ordered Sr1.5Ca0.5Cu (space group Pm, #6) / r2SCAN / net spin moment: 0.00 μB per atom
Gd2C (space group R-3m) / r2SCAN+rVV10 / net spin moment: 5.18 μB per atom [experiment: saturation moment per atom 5.2 μB (anti-CdCl2-type layered rhombohedral, single crystal, 2 K, vibrating sample magnetometry)]
CaAl2Se4 (space group I-4) / r2SCAN+rVV10 / enthalpy of formation: -1.35 eV per atom
Rh4BaP4 (space group Cmmm, #65) / r2SCAN / enthalpy of formation: -0.94 eV per atom
Ba3In2Sn2 (space group P42/mnm) / r2SCAN / mass density: 5.35 g cm⁻³ / formation energy with respect to competing phases: 58 meV atom⁻¹ / atomization energy per atom: 3.20 eV per atom / Fermi-level density of states: 0.58 per eV per atom
ThCu2Se3 (space group C2/m, #12) / r2SCAN+rVV10 / calculated smallest direct gap: 0.69 eV
Cs2TeI6 (space group P-3m1, #164) / r2SCAN+rVV10 / average volume per atom: 44.6 Å³/atom
PbPd2Lu2 (space group P4/mbm, #127) / PBE / average volume per atom: 21.9 Å³/atom [experiment: volume 21.07 Å³/atom (diffraction)]
FeS (space group I-4m2), double counting: following, kelvin: 600 / PBEsol+DMFT at 600 K, paramagnetic / paramagnetic DFT+DMFT gap: 1.4 eV / largest dynamically screened local magnetic moment along a single axis in the paramagnetic phase (DMFT): 3.7 μB / largest DMFT instantaneous local moment m_inst along the spin quantisation axis: 3.75 μB [experiment: FeS (P-62c): band gap 0.1 eV (p-type)]
BaHAt (space group R-3m) / r2SCAN+rVV10 / average volume per atom: 36.6 Å³/atom
SnRuEr (space group Imm2, #44) / PBE (remark: 4f moments left out) / net spin moment: 0.00 μB per atom
Ni2Y2I (space group P63/mmc, #194) / r2SCAN+rVV10 / mass density: 6.16 g cm⁻³ / formation energy with respect to competing phases: 2 meV atom⁻¹ / atomization energy per atom: 4.71 eV per atom / Fermi-level density of states: 0.84 per eV per atom
InNaO2 (space group R-3m, #166) / HSE06 / calculated band gap: 3.59 eV [experiment: band gap 3.9 eV (rhombohedral delafossite, powder, diffuse reflectance spectroscopy)]
LaBaBr5 (space group P21/m, #11) / HSE06 / calculated band gap: 4.15 eV
Se3Br2 (space group C2/m, #12) / r2SCAN+D4 / average volume per atom: 35.9 Å³/atom
LiTcN2 (space group P63/mmc) / r2SCAN / exothermicity of the O2 uptake reaction: 5.11 eV per molecule / gravimetric O2 uptake in the first step: 18.1 %
ReAgO4 (space group C2/m, #12) / r2SCAN / ion-clamped dielectric constant (r²SCAN): 3.69
HoLiS2 (space group R-3m, #166) / PBE / mass density: 4.84 g cm⁻³ / formation energy with respect to competing phases: -46 meV atom⁻¹
CuBaO2 (space group Cmcm, #63) / PBE+D3 / mass density: 5.99 g cm⁻³
LaMnCoSi2 (space group P4/nmm) / a learned potential, on a structure that the potential relaxed and DFT didn't / equilibrium volume V0 from ML force field relaxation only (no DFT relaxation): 16.97 Å³/atom / formation energy from a machine-learning potential on its own relaxed structure without DFT relaxation: -0.566 eV per atom / ML-potential decomposition energy (negative if stable, structure relaxed by the potential and not by DFT): 66 meV atom⁻¹
double perovskite ReYSr2O6 / a test of r2SCAN's magnetic order (no splitting calculated) / average altermagnetic spin splitting (HSE06): 0.000 eV
SrBiO2Br (space group Cmcm) / DD-r2SCANH with spin-orbit coupling / calculated band gap: 5.03 eV
Zn2Ti3B5 (space group R-3m, #166) / PBE / enthalpy of formation: -0.81 eV per atom
LaMo4O12 (space group Im-3m), no spin / r2SCAN / enthalpy of formation: -2.38 eV per atom
Mn2KCl6 (space group Pc, #7) / r2SCAN / average volume per atom: 24.8 Å³/atom
Ni4MnSc (space group F-43m, #216) / r2SCAN / calculated band gap: 0.00 eV
U2Si (space group Pnma, #62) / r2SCAN / max. atomic moment: 1.74 μB / net magnetization: 0.00 T / magnitude of the spin polarization at the Fermi level: 0.0 % / energy of the lowest non-ferromagnetic order relative to the ferromagnetic state: -4.8 meV per magnetic atom
Ti6K2O12S (space group C2/m, #12) / r2SCAN+rVV10 / mass density: 3.27 g cm⁻³ / formation energy with respect to competing phases: 48 meV atom⁻¹ / atomization energy per atom: 6.34 eV per atom
PbRh4As3 (space group Imm2, #44) / r2SCAN / compression modulus: 154 GPa
Li17Sr2 (space group P6/mmm) / r2SCAN / enthalpy of formation: 0.02 eV per atom
distorted antiperovskite Ca3AsN / r2SCAN+rVV10 / enthalpy of formation: -1.33 eV per atom
Ta3Th2O11 (space group P-62m, #189), no spin / r2SCAN / average volume per atom: 14.4 Å³/atom